r2SCAN+rVV10 predicts that Cu₃Mg₂Zn (space group R3̄m, rhombohedral) has an energy of formation of -0.16 eV per atom.
r2SCAN+rVV10 predicts that Au₂BiCa₂ (space group P4/mbm, tetragonal) has a net moment of 0.00 μB per atom.
r2SCAN gives Ba₇Co₆O₁₉ (space group C2/m, monoclinic) a density of 6.37 g/cm³, an energy above competing phases of 43 meV/atom and a cohesive energy of 5.08 eV/atom.
DD-r2SCANH with spin-orbit coupling predicts that BiNbO₆Ti (space group Pna2₁, orthorhombic) has a calculated band gap of 3.81 eV.
HSE06 gives Ag₁₆RhSe₃₂Y₁₅ (space group P1, triclinic) a net moment of 0.00 μB per atom.
r2SCAN predicts that ordered CdTe₀.₅Se₀.₅ (space group P4̄m2, tetragonal) has a density of 5.61 g/cm³, an energy above competing phases of 15 meV/atom and a cohesive energy of 2.39 eV/atom.
r2SCAN gives Rh₃Sr₂Zn (space group R3̄m, rhombohedral) a shear modulus of 37 GPa and a Young's modulus of 98 GPa.
r2SCAN predicts that PbSi29N40 (space group Pm) has a volume of 10.6 Å³ per atom.
PBEsol predicts that the (101) surface of La3CuSn2 (space group Pnma) has a surface energy of 0.81 J/m².
r2SCAN gives OSe₁₅V₁₆ (space group Fmm2, orthorhombic) a net moment of 0.00 μB per atom.
the study of a defect (r2SCAN, against HSE06's band edges) gives Na_{La} in weberite-type La₃O₇Ta a defect's formation energy in mid-gap, under the growth that favours it of 0.01 eV.
a fit to the RPA's screening (on r2SCAN's bands) gives In₂S₄Sr (space group Imma, orthorhombic) an inverse range of the screening of 1.21 Å⁻¹.
r2SCAN gives C₃MoTi₂ (space group Pnma, orthorhombic) a bulk modulus of 286 GPa.
r2SCAN predicts that Au₅HgSr (space group I4̄m2, tetragonal) has an energy of formation of -0.37 eV per atom.
r2SCAN+rVV10 gives AsS₂Sb₂ (space group C2/m, monoclinic) a density of 5.17 g/cm³, an energy above competing phases of -9 meV/atom and a cohesive energy of 3.17 eV/atom. Measurements on it find a density of 5.21 g/cm³ (pääkkönenite, calculated from X-ray cell).
r2SCAN gives the (201) surface of Ti2NbGe2 (space group P4/mbm) (slab: large) an adsorption energy of H by r2SCAN of -1.29 eV.
r2SCAN+rVV10 predicts that Sr2PdO3 (space group Immm) has a volume of 14.9 Å³ per atom. As measured, it has a volume of 15.05 Å³/atom (diffraction).
QSGW predicts that InSTe (space group P2₁/c, monoclinic) has a least direct gap by QSGW of 1.37 eV.
r2SCAN+rVV10 gives Li2Ga7 (space group Cm) a volume of 18.7 Å³ per atom.
r2SCAN gives orthorhombic MnO₃Tm (remark: 4f levels left out) a calculated band gap of 1.16 eV.
r2SCAN gives O₄ScW (space group P1̄, triclinic) a shear modulus of 85 GPa and a Young's modulus of 223 GPa.
r2SCAN predicts that Ge₆Hf₅Sc₅ (space group Amm2, orthorhombic) has a bulk modulus of 117 GPa.
r2SCAN gives Ca5Ta4O15 (space group P-3c1) an energy of formation of -3.27 eV per atom.
r2SCAN predicts that B₄TiV (space group Immm, orthorhombic) has an energy of formation of -0.94 eV per atom.